{"compound": "triclinic C30H36Br2N2O4", "space_group": "P-1, #2", "expt.": "volume 9.52 Å³/atom (153 K, diffraction)", "method": "SevenNet-0+D3(BJ) (machine-learned potential)", "atomic volume [A^3/atom]": 9}
{"compound": "α-lead(IV) oxide", "system": "under uniaxial strain of +0.8% in the [001] direction", "expt.": "unstrained PbO2 (Pbcn): volume 13.49 Å³/atom (diffraction)", "method": "PET-OMAD-S (machine-learned potential)", "atomic volume [A^3/atom]": 14}
{"compound": "ScAg5", "space_group": "C2/m", "method": "DFT (PBEsol)", "atomic volume [A^3/atom]": 17}
{"compound": "tetragonal As2 Nb1 Pb2 Ti1", "space_group": "P4mm, #99", "method": "HSE06 hybrid DFT", "atomic volume [A^3/atom]": 21}
{"compound": "monoclinic In5 Ni2", "space_group": "C2/m, #12", "method": "SevenNet-0 (machine-learned potential)", "atomic volume [A^3/atom]": 21}
{"compound": "monoclinic Ba1 Mg3 O6 Sr2", "space_group": "C2, #5", "method": "r2SCAN meta-GGA", "atomic volume [A^3/atom]": 16}
{"compound": "tetragonal ordered Ba2.5Sr0.5LaIn4", "space_group": "I4/mmm, #139", "method": "DFT (PBEsol)", "atomic volume [A^3/atom]": 34}
{"compound": "tetragonal Ir1 Ru3 Si5 W1", "space_group": "P4mm, #99", "method": "DFT (PBEsol)", "atomic volume [A^3/atom]": 13}